DFT results

compound & space group & case & observed & theory & remark & result \\
\hline
Ca2Mg3Ga & R-3m & gallium-site zinc, 1 in 4 & - & PBEsol & - & density of states within about 0.4 eV of the Fermi energy 0.617 states/eV per atom \\
AgCu3Al6 & P3m1 & copper-site palladium (site 1 of 3), 1 in 12 & - & r2SCAN+SOC & - & density of states within about 0.4 eV of the Fermi energy 0.242 states/eV per atom \\
MgCd3Zn2S6 & P31m & - & - & r2SCAN+D4 & - & cell volume per atom 22.7 Å3/atom \\
WIr2Ga & - & slab model of the (110) surface, about 10 Å thick, with Sn for the outermost Ga & - & PBEsol & - & mean distance to the closest neighbouring atom 2.598 Å; thickness d from the bottommost to the topmost atom 9.304 Å; substituent–host NN distance in the slab 2.726 Å \\
(010)-oriented Al3P2Sb surface & Imm2 & 12.1 Å film & - & r2SCAN & - & electron affinity 4.26 eV \\
Ca2FeN2 & C2/m & - & - & SevenNet-0 (machine-learned potential) & not the ground state & cell volume per atom 15.5 Å3/atom \\
δ-Pd2Al3 & - & aluminum-site rhodium (6-fold site), 1 in 27 & - & PET-OMat-S (machine-learned potential) & - & energy of substitution 1.95 eV \\
(100)-oriented YAuO surface & P4/nmm & 5.7 Å film & - & SG4 & - & ionization energy 3.54 eV \\
(100)-oriented Ir5Co4 surface & I4/mmm & 7.8 Å film & - & SOGGA & not the ground state & WF 4.64 eV \\
Sr2OTe & Cmcm & tellurium-site antimony, 1 in 8 & - & TM & - & total magnetic moment per cell 1 Bohr magnetons; largest local spin magnetic moment μ_spin 0.256 Bohr magnetons \\
(100)-oriented uranium nitride chloride surface & P4/nmm & 11.4 Å film & - & PBEsol & doubtful & calculated band gap Eg 0.00 eV \\
monoclinic digallium trisulfide & Cc & - & volume = 21.34 Å³/atom (294 K, diffraction) & TPSS & - & cell volume per atom 22.5 Å3/atom \\
(110)-oriented ZrMnRh2 surface & Fm-3m & 6.6 Å film & - & PBEsol & - & surface formation energy 1.99 J/m^2 \\
ScAuZnIn & F-43m & zinc-site gallium, 1 in 8 & - & r2SCAN & - & density of states within about 0.4 eV of the Fermi energy 0.340 states/eV per atom \\
Si4C & C2/m & neutral silicon monovacancy (site 2 of 4), 30-atom cell & - & WC & - & density of states within about 0.4 eV of the Fermi energy 0.261 states/eV per atom \\
BaSrZnP2 & Cmc21 & - & - & PET-MAD-S 1.6 (machine-learned potential) & - & lowest ω_opt(Γ) (< 0 if imaginary) 65.57 cm-1 \\
V2FeNiSn2 & I-42d & - & - & MACE-MPA-0 (machine-learned potential) & - & enthalpy of formation -0.03 eV atom⁻¹ \\
In8TeS2Se5 & Pm & 2D sheet, 2 layers & - & LDA & - & calculated direct gap Eg,dir 0.956 eV \\
Ba2Au4Ga3Sb & C222 & barium-site calcium, 1 in 6 & - & vdW-DF-cx & - & density of states within about 0.4 eV of the Fermi energy 0.463 states/eV per atom \\
TiPt9Cu2 & P4/mmm & neutral platinum monovacancy (site 3 of 4), 48-atom cell, from the pure elements & - & PBEsol & - & ΔEf 1.68 eV \\
Sr2RhPd3In4 & C222 & indium-site cadmium (site 2 of 3), 1 in 12 & - & mBEEF & - & density of states within about 0.4 eV of the Fermi energy 0.483 states/eV per atom \\
(11-20)-oriented ThCd2 surface & P6/mmm & 10.0 Å film & - & r2SCAN & - & mean distance to the closest neighbouring atom 3.070 Å; slab thickness between the outermost nuclei 7.960 Å; smallest interatomic separation 2.853 Å \\
Sc3Ru2Pt & - & slab model of the (101) surface, about 12 Å thick ({310} on the underlying cubic axes), with Fe for the outermost Ru & - & PBEsol & - & WF 3.36 eV \\
VRh2Ga & P4/mmm & - & - & PET-OMat-S (machine-learned potential) & - & C44 107.4 GPa; Poisson's ratio (Hill) 0.304; longitudinal sound velocity vl (polycrystalline) 5.678 km s⁻¹; polycrystalline shear wave velocity 3.014 km s⁻¹; elastic-constant Debye temperature TD 417.3 K \\